MoCo7 (P-6m2) by WC -> net magnetic moment μ 0.84 μ_B/atom
SbNS2Cl6 (Immm), at 4 GPa by HSE06+D3 -> lattice constant a 6.726 Å, cell length b 7.586 Å, c 8.679 Å, crystallographic density D_x 3.094 g/cm^3, average nearest-neighbor distance 2.089 Å, smallest first-neighbour distance of antimony 2.336 Å [experimental value: SbNS2Cl6 (Immm): a = 7.07, b = 7.976, c = 9.299 Å (diffraction, on the paper's own axes)]
titanium tantalum carbide Ti4TaC5 (I4/m, #87) by r2SCAN -> volume 10.3 Å³/atom
intermetallic Ta2WCo5 (Pmmm, #47), at p = 12 GPa by PBEsol -> N(E) within ~0.2 eV of E_F 0.914 states/eV per atom